Formula; Space group; System; Functional; Volume [Å³ per atom]; measured
indium monophosphide; -; +0.8% strain applied along the [001] axis; DFT-PBEsol; 25.5; unstrained InP (F-43m): volume = 25.27 Å³/atom (diffraction)
ordered Cd0.5Hg0.5Te; P-6m2; initial space group Amm2; PBE+D3(BJ); 34.3; -